First-principles data

compound  symmetry  system  method  result  lab value
PbSiCS  R3m  -  revPBE+D3(BJ)+SOC  cell volume per atom 21.2 Å³/atom  -
tetragonal Ni2BaAs2  #139  (1 0 0) slab, 4.2 Å film  PBE  mean nearest-neighbour (NN) spacing 2.466 angstrom; distance between the top and bottom atomic planes of the slab 3.065 angstrom; minimum atomic pair distance r_min 2.295 angstrom  -
hexagonal titanium selenide (Ti3Se4)  #176  sulfur substituting for selenium (4-fold site), 1 in 16  BLYP  density of states N(E) averaged over approximately E_F ± 0.4 eV 0.605 states/eV per atom  -
hexagonal Sn2KAsBr2  #187  (11-20) slab, 8.3 Å film  SCAN  theoretical band-gap energy 0.77 eV  -
trigonal palladium chromium antimonide (PdCrSb2)  #164  -  PBEsol  net magnetization 0.77 Bohr magnetons per atom  -
3R-MoS2  #160  isolated sheet, 1 layer  r²SCAN  E_vac − E_VBM 6.14 eV  MoS2 (2H monolayer, P63/mmc): ionisation energy = 6.02 eV (monolayer, UPS)
CoNiSi2  Pmm2  (110) surface, 4.4 Å film  LDA  WF 5.18 eV  -
orthorhombic titanium silicide (TiSi)  #65  (0 1 0) slab, 10.3 Å film  LDA  WF 3.89 eV  -
β-Ge3N4  P63/m  (0001) surface, 4.6 Å film  PBEsol  E_vac − E_VBM 6.14 eV  -
trigonal bismuth yttrium lutetium oxide (Bi3Y2LuO9)  #157  -  PBE  m_e* 0.46 m₀  -
NaPt3B  P6/mmm  neutral Na vacancy (14-fold site), 30-atom cell  rSCAN  density of states N(E) averaged over approximately E_F ± 0.4 eV 0.283 states/eV per atom  -
gallium aluminum antimonide (GaAl2Sb3)  -  thin film exposing the (11-20) face, about 9 Å thick ({110} on the underlying cubic axes), with As for the outermost Sb  PBE+D3(BJ)  E_vac − E_VBM 4.83 eV  -